Q: What does DFT-HSE06 give for Sc4Zn6SiGe (Fmm2)?
A: The average volume per atom is 17.2 Å3/atom.

Task: estimate the DFT-r2SCAN result for Sc-site Cd in Sc3GaO6 (R-3, rhombohedral) (1 in 12).
Answer: net magnetic moment of the simulation cell (spin only) 1 Bohr magnetons and largest atomic spin magnetic moment 0.266 Bohr magnetons

Task: estimate the DFT-HSE06 result for a (110)-oriented TiVO4 surface (Pmma, orthorhombic) (7.9 Å film) (remark: doubtful).
Answer: CBM depth below vacuum 4.19 eV

Q: What does DFT (LDA) give for a (11-20)-oriented InAlAsSb surface (R3m, rhombohedral) (4.3 Å film) (remark: doubtful: it includes the strain energy of another functional's geometry)?
A: The surface formation energy is 0.52 J/m2.

Task: estimate the DFT-PBEsol result for Cu-site Zr (site 2 of 2) in Cu3SbS4 (Pmn21, orthorhombic) (1 in 12).
Answer: D(E) averaged from about 0.4 eV below to about 0.4 eV above EF 0.427 states/eV per atom

Task: estimate the PET-MAD-S 1.6 (machine-learned potential) result for Cd3Hg2Se2Te3 (Cm, monoclinic).
Answer: bulk modulus K 41 GPa

Task: estimate the DFT-r2SCAN result for Be6Nb8V (P1, triclinic) (close pair).
Answer: D(E) averaged from about 0.4 eV below to about 0.4 eV above EF 0.923 states/eV per atom and defect–defect interaction energy (negative if attractive) 0.240 eV

Task: estimate the DFT-r2SCAN result for a neutral H interstitial in WPt2Ni2 (C2/m) (30-atom cell, from the pure elements).
Answer: formation energy E_f 0.30 eV

Q: What does PET-MAD-S 1.6 (machine-learned potential) give for the (010) surface of MgHgSe2 (Cm) (6.4 Å film)?
A: The surface formation energy is 0.39 J/m2.

Q: What does GAM give for Sn3Ge2 (I-4m2)?
A: The D(E) averaged from about 0.4 eV below to about 0.4 eV above EF is 0.071 states/eV per atom.

Q: What does LAK give for As substituting for S (next to 3 Mg and 3 Pb) in Mg2Pb3S3Se2 (C2/m) (1 in 9)?
A: The computed maximum bandgap in the neighbourhood of the Fermi energy is 1.072 eV and the computed E_LUMO − E_HOMO is 0.000 eV.

Q: What does DFT-HSE06 give for a (0001)-oriented EuCd2Sb2 surface (P-3m1, trigonal) (14.9 Å film) (remark: doubtful)?
A: The computed E_gap is 0.49 eV.
In the lab, bulk EuCd2Sb2 (P-3m1) shows a band gap of 0.52 eV (4 K, infrared transmission edge).

Q: What does rVV10 give for Fe substituting for Ta (site 2 of 2) in 4Hb-TaSe2 (P63/mmc) (1 in 12)?
A: The D(E) averaged from about 0.4 eV below to about 0.4 eV above EF is 0.458 states/eV per atom.

Q: What does r2SCAN+rVV10 give for a neutral Ca-on-Rb antisite in Rb2CaNiF6 (Fm-3m) (30-atom cell, from the pure elements) (remark: doubtful: it includes the strain energy of another functional's geometry)?
A: The formation energy E_f is 0.17 eV.

Task: estimate the HSE06+D3(BJ) result for Cl substituting for Se (site 5 of 6) in Ga7AlTe2Se6 (P3m1) (1 in 18) (remark: doubtful).
Answer: net magnetic moment of the simulation cell (spin only) 1 Bohr magnetons

Q: What does DFT-PBEsol give for a (001)-oriented barium sulfate surface (Pnma, orthorhombic) (10.7 Å film)?
A: The valence band maximum below the vacuum level is 6.71 eV.

Q: What does OFR2 give for a neutral Ag-site vacancy in Mg4Ag3 (R-3, rhombohedral) (28-atom cell, Ag-rich) (remark: doubtful: it includes the strain energy of another functional's geometry)?
A: The formation energy E_f is 0.78 eV.

Q: What does vdW-DF-cx give for a (100)-oriented Ga5Al7 surface (C2/m, monoclinic) (6.6 Å film) (remark: doubtful: it includes the strain energy of another functional's geometry)?
A: The surface formation energy is 0.83 J/m2.

Task: estimate the SOGGA11-X result for LiAgHgSnS3Te (P1, triclinic) (remark: doubtful).
Answer: computed E_gap 3.00 eV

Task: estimate the DFT-HSE06 result for a (100)-oriented In4GaP3As2 surface (Imm2, orthorhombic) (4.1 Å film).
Answer: computed Eg^dir 2.375 eV

Task: estimate the DFT-r2SCAN result for a neutral Ba-site vacancy in BaPtP2 (P2/m, monoclinic) (32-atom cell).
Answer: D(E) averaged from about 0.4 eV below to about 0.4 eV above EF 0.266 states/eV per atom

Task: estimate the optB88-vdW result for Nb-site Zr (site 3 of 5) in Nb14VSn (P4/mmm, tetragonal) (1 in 28).
Answer: D(E) averaged from about 0.4 eV below to about 0.4 eV above EF 1.179 states/eV per atom

Task: estimate the DFT-r2SCAN result for a (10-10)-oriented Y2Pt3Cu surface (P63/mmc, hexagonal) (14.1 Å film).
Answer: surface formation energy 1.68 J/m2

Task: estimate the PET-OMat-S (machine-learned potential) result for Fe13Sn2Ge (P4/mmm, tetragonal).
Answer: enthalpy of formation 0.02 eV/atom

Q: What does HISS give for the (110) surface of Nb4W3Mo4 (C2/m) (4.4 Å film)?
A: The D(E) averaged from about 0.2 eV below to about 0.2 eV above EF is 0.773 states/eV per atom.

Q: What does r2SCAN+rVV10 give for Al-site Sn in YSc2Al (P4mm, tetragonal) (1 in 8)?
A: The D(E) averaged from about 0.4 eV below to about 0.4 eV above EF is 1.114 states/eV per atom.

Q: What does DFT-HSE06 give for RbKMoCl4Br2 (C2, monoclinic) (remark: doubtful: the cell and its end members may not have kept one structure)?
A: The ΔE_mix vs. C2/m K2MoCl4Br2 and C2/m Rb2MoCl4Br2 is 1.501 meV per atom.

Q: What does r2SCAN+SOC give for Ta2Co (I4/mcm, tetragonal)?
A: The D(E) averaged from about 0.4 eV below to about 0.4 eV above EF is 0.862 states/eV per atom.

Task: estimate the MACE-MPA-0 (machine-learned potential) result for SrFeRhP2 (I-4m2, tetragonal).
Answer: Voigt–Reuss–Hill shear modulus 35.06 GPa, Hill Young's modulus EH 92.22 GPa, elastic constant C11 179.1 GPa, elastic constant C12 48.99 GPa, elastic constant C13 58.08 GPa and elastic constant C33 93.12 GPa

Task: estimate the DFT-HSE06 result for FeAg2ZnO4 (P2/m, monoclinic).
Answer: D(E) averaged from about 0.4 eV below to about 0.4 eV above EF 0.092 states/eV per atom, spin polarization near the Fermi level 49.07 % and largest atomic spin magnetic moment 3.559 Bohr magnetons

Task: estimate the PBEsol+DMFT result for Al substituting for Zn (4-fold site) in CrZnSF5 (P1) (1 in 4).
Answer: maximum long-time d-shell magnetic moment in the paramagnetic phase 2.936 Bohr magnetons and maximum equal-time d-shell moment 3.013 Bohr magnetons

Q: What does PET-OMat-S (machine-learned potential) give for the (11-20) surface of PtNiAgAl3 (P3m1) (4.3 Å film)?
A: The surface formation energy is 1.32 J/m2.